First-principles data

Calculations on Rb2MnS2 [Ibam] with r2SCAN yield a formation energy of -1.33 eV/atom.
When MnO (Fm-3m) is measured, the volume is 10.98 Å³/atom (diffraction). With r2SCAN, we obtain for MnO [I-4m2] a volume of 12.8 Å³/atom.
With r2SCAN, we obtain for TiNb3S6 [P6322] a mean voltage with Li down to 0.05 V of 1.05 V, a capacity for Li down to 0.05 V of 620 mAh/g and a change of volume with Li down to 0.05 V of 90 %.
In experiments on ZnV2O6 (C2), the volume is 11.07 Å³/atom (diffraction). With r²SCAN+U, we obtain for zinc metavanadate [I4_122] (without spin polarization) a volume of 35.4 Å³/atom.
As measured, Y2Si2O7 (P21/c) has a density of 4.04 g/cm³ (γ, theoretical density). With r2SCAN, we obtain for γ-yttrium disilicate a density of 4.05 g/cm³, an energy above competing phases of -22 meV/atom and a cohesive energy of 6.91 eV/atom.
Calculations on Y2PbB2 [P-6m2] with r2SCAN yield a formation energy of -0.56 eV/atom.
With r2SCAN, we obtain for La2Pd3Ge5 [Ibam] a formation energy of -0.82 eV/atom.
With r2SCAN, we obtain for BaMg2As2 [I4/mmm] a density of 4.31 g/cm³, an energy above competing phases of 35 meV/atom and a cohesive energy of 3.36 eV/atom.
With r²SCAN+rVV10, we obtain for KNa2P [P6_3/mmc] a net magnetic moment of 0.00 μB/atom.
With HSE06, we obtain for AgI4Br5 [C2] a calculated least direct gap of 1.80 eV.
Calculations on CeOs4B4 [P4_2/n] with r2SCAN yield a formation energy of -0.47 eV/atom.
In the lab, BiOI (P4/nmm) shows a volume of 24.16 Å³/atom (diffraction). With PBE, we obtain for bismuth oxyiodide [P4/nmm] a volume of 28.1 Å³/atom.
Calculations on AgP4I [P-1] with r2SCAN yield a net magnetic moment of 0.00 μB/atom.
With r2SCAN, we obtain for YAcOs4P4 [P4/mmm] a net magnetic moment of 0.00 μB/atom.
Calculations on K2V4O11 [C2] with r2SCAN yield a net magnetic moment of 0.00 μB/atom.
Calculations on CsMg4P3 [P4/mmm] (element: Cs) with PBEsol, harmonic yield a lowest optical phonon at Γ (negative if imaginary) by PBEsol of 41 cm⁻¹, a highest phonon at Γ without the LO shift by PBEsol of 355 cm⁻¹, a lowest phonon among the waves that double the cell (negative if imaginary) by PBEsol of 28 cm⁻¹, a most imaginary phonon (negative, or 0 if there is none) by PBEsol of 0 cm⁻¹, a top of the phonon spectrum by PBEsol of 400 cm⁻¹ and a mean phonon frequency by PBEsol of 210 cm⁻¹.
With r2SCAN, we obtain for WMo2Rh6Zn [P2_1/m] (without spin polarization) a volume of 14.1 Å³/atom.
With r2SCAN, we obtain for CsWIF6 [R3m] a calculated band gap of 1.97 eV.
Calculations on FeCrS2 [P-3m1] with r2SCAN yield a density of 4.75 g/cm³, an energy above competing phases of 103 meV/atom, a cohesive energy of 4.22 eV/atom and a states at Fermi level of 0.31 per eV per atom.
As measured, Ag4P2O7 (phase not stated) has a formation enthalpy of -453 kcal/mol (298 K). Calculations on Ag4P2O7 [Cm] with r2SCAN yield a formation energy of -1.39 eV/atom.
With r2SCAN, we obtain for NaSr2Zn2N3 [I4/mmm] a volume of 18.2 Å³/atom.
Calculations on Zr9Os8Cl2 [P-4m2] with PBE yield a density of 10.93 g/cm³, a cohesive energy of 7.32 eV/atom and a states at Fermi level of 0.24 per eV per atom.
Calculations on RbCdP7 [P-3] with r2SCAN yield a volume of 28.3 Å³/atom.
Calculations on NiPdO2 [R-3m] with r2SCAN (remark: the magnetic order is undecided) yield a largest atomic moment of 1.03 μB, a magnetisation of 0.29 T, a size of the spin polarisation at Fermi level of 74 % and a lead of parallel spins over the best other order of 1.5 meV per magnetic atom.